Computed values

* CaO (calcium oxide) (P6_3mc): rev-vdW-DF2 mean atomic volume 17 Å³ per atom [expt.: CaO (Fm-3m): volume 13.95 Å³/atom (298 K, diffraction)]
* Pb4S2SeTe (P4mm), +4.5% [100] uniaxial strain: hybrid DFT (HSE06) mean atomic volume 30 Å³ per atom
* LaRuAsO (P4/nmm): DFT (r2SCAN) mean atomic volume 18 Å³ per atom
* α-aluminum, -3.6% [111] uniaxial strain: DFT-PBEsol (remark: doubtful: the k-mesh, or the interpolation on it, may be too coarse) mean atomic volume 16 Å³ per atom [expt.: unstrained Al (Fm-3m): volume 16.60 Å³/atom (diffraction)]
* CaO3 (Aea2), (001)-plane biaxial strain: +1.5%: SevenNet-0 (machine-learned potential) mean atomic volume 13 Å³ per atom
* WVSe2Te2 (P3m1): r2SCAN+rVV10 mean atomic volume 23 Å³ per atom
* SrCa2Zr3N6 (C2/m): DFT-PBEsol mean atomic volume 13 Å³ per atom
* Fr2PI5 (I4mm): BEEF-vdW mean atomic volume 54 Å³ per atom
* Ni5GeAs (P4/mmm): DFT (r2SCAN) mean atomic volume 12 Å³ per atom
* SnHf2SiO8 (P2/m): MACE-MPA-0 (machine-learned potential) mean atomic volume 11 Å³ per atom
* SrIrGe2 (R-3m): MACE-MPA-0 (machine-learned potential) mean atomic volume 22 Å³ per atom
* RuRh (I4_1/amd): DFT (r2SCAN) mean atomic volume 14 Å³ per atom